We ran PBEsol on the (10-10) face of C2HfZr (R-3m) (film thickness 4.7 Å) and found that its density of states within about 0.2 eV of the Fermi level is 0.825 states/eV per atom. We ran PBE+D3 on Ga4AsP3 (P-43m) and found that its bulk modulus is 78 GPa. When a (111) film of K (about 12 Å thick) is calculated with LDA, the work function is 2.36 eV. As measured, bulk LiNZn (F-43m) has a band gap of 1.91 eV (at an unstated temperature). When the (110) face of LiNZn (F-43m) (film thickness 5.2 Å) is calculated with HSE06@PBE, the computed band gap is 1.64 eV.